Computed values

formula, symmetry, case, theory, remark, result, measured
Pt5Se6Te4, "P-1, #2", "bromine atom occupying a selenium lattice site (Br_Se) (site 2 of 3), 1 in every 12 substituted", rVV10, -, cell length a 3.960 angstrom; unit cell dimension b 6.661 angstrom; c lattice constant 14.58 angstrom; average distance from the dopant site to its 3 nearest neighbors 2.735 angstrom; relative change in volume per atom 0.846 %, -
Na2CdTiO4, I-4, "(100) surface, 7.6 Å film", PBEsol, -, IP 5.78 eV, -
Y2ScGa6, P6/mmm, -, MACE-MPA-0 (machine-learned potential), doubtful: the cell is unstable against strain in DFT, elastic stiffness coefficient c44 56.98 GPa; Hill-averaged Poisson ratio 0.247; polycrystalline longitudinal sound velocity 4.561 km s⁻¹; vt (polycrystal) 2.643 km s⁻¹; Debye temperature (elastic) 320.5 K, -
FrRb2Au3Bi2, "R-3m, #166", "phosphorus atom occupying a bismuth lattice site (P_Bi), 1 in every 8 substituted", PET-MAD-S 1.6 (machine-learned potential), -, substitution energy -0.46 eV, -
BiSb2Te4, "R-3m, #166", "neutral bismuth-site vacancy (V_Bi), 28 atoms per supercell", rev-vdW-DF2, -, "near-Fermi-level density of states (DOS, window half-width ≈ 0.4 eV) 0.236 states/eV per atom", -
Y2O3, "C2/m, #12", -, r²SCAN, -, conduction-band effective mass 0.80 m_e, -
Y8C4Bi, "C2/m, #12", "neutral carbon-site vacancy (V_C) (site 2 of 2), relative to the pure elements, supercell of 26 atoms", r²SCAN, -, E_form 1.67 eV, -
SrMg3Hf2Zr2Sb8, "C2/m, #12", -, r²SCAN, -, formation energy -0.58 eV atom⁻¹, -
Cu2ZnO3, Pmmn, "(100) surface, 5.9 Å film", PBEsol, -, specific surface energy 1.01 J/m2, -
Sc2CS, "P63/mmc, #194", -, HSE06, -, "near-Fermi-level density of states (DOS, window half-width ≈ 0.4 eV) 0.016 states/eV per atom", -
EuAuAs, "P63/mmc, #194", "(11-20) surface plane, slab thickness = 8.8 Å", HSE06, doubtful, theoretical band gap 0.20 eV, "bulk EuAuAs (P63/mmc): band gap = 0 eV (metallic, no gap)"
LaBi2O4I, "P4/mmm, #123", "neutral iodine-on-bismuth antisite defect (I_Bi), relative to the pure elements, supercell of 32 atoms", r²SCAN+SOC, doubtful: it includes the strain energy of another functional's geometry, E_form 2.95 eV, -
HfIrCuAl, "F-43m, #216", "(110) surface plane, slab thickness = 11.0 Å", HSE06, -, work function φ 4.14 eV, -
Pt6Cu5As, "Immm, #71", "(001) surface plane, slab thickness = 17.6 Å", BEEF-vdW, -, "near-Fermi-level density of states (DOS, window half-width ≈ 0.2 eV) 0.447 states/eV per atom", -
Ba2Co3O5, "Immm, #71", -, r²SCAN, doubtful: it includes the strain energy of another functional's geometry, formation energy -1.78 eV atom⁻¹, -
Zr2TiIn, "P4/mmm, #123", -, LDA, -, "near-Fermi-level density of states (DOS, window half-width ≈ 0.4 eV) 1.161 states/eV per atom", -